DFT results

At the r2SCAN level, SO2 (space group Aea2) shows a calculated energy gap of 3.2 eV.
According to r2SCAN, intermetallic CsNa₂Bi (space group Fm-3m) (on the lattice of CsNa2Sb) has a calculated energy gap of 0.8 eV.
According to HSE06, the cerium copper silicide CeCu₂Si₂ (space group I4/mmm) has a density of states N(E) averaged over approximately EF ± 0.2 eV of 0.599 states/eV per atom.
At the SevenNet-l3i5 (machine-learned potential) level, IrCo3Ag (space group R3m) shows a GH of 72.64 GPa, a Young's modulus (Voigt–Reuss–Hill average) of 193.1 GPa, an elastic modulus C11 of 331.7 GPa, an elastic modulus C12 of 158.1 GPa, an elastic modulus C13 of 94.31 GPa and an elastic modulus C33 of 339.6 GPa.
According to optB88-vdW, BaSr5O6 (space group C2/m) (remark: doubtful: it includes the strain energy of another functional's geometry) has an E_form of -3.2 eV per atom.
According to PBEsol, CuBS₂ (space group I-42d) (+1.12% shear strain between [110] and [001]) has a calculated smallest valence-to-conduction band gap at the same k-point of 1.613 eV. When CuBS2 (I-42d) is measured, the optical gap is 3.61 eV (at an unstated temperature, by diffuse reflectance, on a powder).
According to r2SCAN+rVV10, Co2AlSn2 (space group P-3m1) (+2% biaxial strain in the (10-10) plane) has an atomic volume of 16 Å3/atom.
According to PBEsol, ordered Cu₂Zn₀.₅Hg₀.₅SnSe₂Te₂ (space group Amm2) has an atomic volume of 26 Å3/atom.
At the PBEsol level, intermetallic FeIr₄In₃ (space group P4/mmm) (on the lattice of FeIr4Al3) shows a net magnetic moment μ of 0.5 μB per atom.
According to BEEF-vdW, CSe₂ (space group Pbcn) has an atomic volume of 38 Å3/atom.
According to WC, Zn2VSe4 (space group I-4) (+2.4% biaxial strain in the (001) plane) has a density of states N(E) averaged over approximately EF ± 0.2 eV of 0.375 states/eV per atom, a spin polarization near the Fermi level of 99.89 % and a highest spin magnetic moment among all atomic sites of 1.064 μB.
According to PBEsol, intermetallic Zr₂VW₃ (space group P4/mmm) has a density of states N(E) averaged over approximately EF ± 0.2 eV of 1.315 states/eV per atom, a GH of 38.89 GPa, a Young's modulus (Voigt–Reuss–Hill average) of 109.2 GPa, an elastic modulus C11 of 249.9 GPa, an elastic modulus C12 of 171.7 GPa and an elastic modulus C13 of 154.8 GPa.
According to HSE06, ordered Ba₀.₅Ca₀.₅Mg₂Bi₂ (space group Cmmm) has a unit-cell edge length a of 6.456 Å, a b lattice parameter of 14.93 Å, a c lattice constant of 6.441 Å, a mass density of 5.939 g/cc and an average nearest-neighbour interatomic distance of 3.104 Å.
According to r2SCAN+rVV10, intermetallic TaMo₂W₃Al₂ (space group C2) (-0.5% biaxial strain in the (001) plane) has a density of states N(E) averaged over approximately EF ± 0.2 eV of 0.294 states/eV per atom.
According to r2SCAN, the sodium uranium sulfide NaUS₄ (space group R-3m) has an atomic volume of 23 Å3/atom.
According to r2SCAN+D3(BJ), C8H6N2O2S4 (space group P-1) (at 6 GPa) has an atomic volume of 10 Å3/atom. When C8H6N2O2S4 (P-1) at ambient pressure is measured, the volume is 12.81 Å³/atom (298 K, diffraction).
According to HSE03, B₅PN₂Sb₂ (space group Imm2) has a calculated energy gap of 0.0 eV.
According to PBEsol+DMFT, Sc5RhAu4 (space group P4/mmm) has a calculated energy gap of 0.0 eV.
At the SOGGA11 level, the lutetium rhodium boride Lu₂Rh₅B₄ (space group Fmmm) shows an atomic volume of 13 Å3/atom.
At the MACE-MPA-0 (machine-learned potential) level, the titanium gallium nitride Ti₇GaN₂ (space group Fm-3m) shows a speed of sound (longitudinal, polycrystalline) of 7.028 km s⁻¹, a polycrystalline transverse sound velocity of 3.923 km s⁻¹ and a Debye temperature from elastic constants of 537.3 K.
At the GW (G0W0 from HSE06) level, antipolar orthorhombic ZrO₂ (-1.6% biaxial strain in the (001) plane) shows a calculated energy gap of 5.9 eV. Experimentally, unstrained ZrO2 (phase not stated) has a band gap of 5.8 eV (indirect).
At the HSE06 level, the strontium aluminum niobium oxide Sr₂AlNbO₆ (space group C2/m) shows an average electron effective mass of 0.90 m_e.
According to PET-OMat-S+D3(BJ) (machine-learned potential), C₂H₆N₁₀O₂ (space group P-1) has an atomic volume of 9 Å3/atom. Experiment gives C2H6N10O2 (P-1) a volume of 8.77 Å³/atom (298 K, diffraction).
At the r2SCAN+D3(BJ) level, C10H5F5Fe (space group P21/m) (at 3 GPa) shows an atomic volume of 9 Å3/atom. Experiment gives C10H5F5Fe (P21/m) at ambient pressure a volume of 10.81 Å³/atom (100 K, diffraction).
According to WC, intermetallic TaSn (space group F-43m) has a density of states N(E) averaged over approximately EF ± 0.2 eV of 1.139 states/eV per atom and a mean magnitude of the group velocity on the Fermi surface of 2.900 10⁵ m/s.
According to HSE06+BSE, YbFCl (space group P4/nmm) (at 3 GPa) has a median photon energy of the optical transitions of 10.17 eV.
According to PBEsol, intermetallic Rh₃IrAl₄ (space group P4/mmm) has an atomic volume of 13 Å3/atom.
At the PET-OMat-S (machine-learned potential) level, the barium rhodium boride BaRh₂B₂ (space group I4/mmm) shows an E_form of -0.5 eV per atom.
According to HSE06, LaPt2GeSb (space group P4/nmm) has a density of states N(E) averaged over approximately EF ± 0.2 eV of 0.273 states/eV per atom.
At the PET-OMat-S (machine-learned potential) level, K2CrCl2Br2 (space group I4/mmm) shows a lowest Γ-point phonon frequency excluding acoustic modes (imaginary reported as negative) of 55.46 cm⁻¹.
At the PBEsol+SOC level, the praseodymium iron carbide PrFe₂C₂ (space group I4/mmm) shows a net magnetic moment μ of 0.3 μB per atom.
At the r2SCAN level, TiRh6Ga (space group P4/mmm) shows a calculated energy gap of 0.0 eV.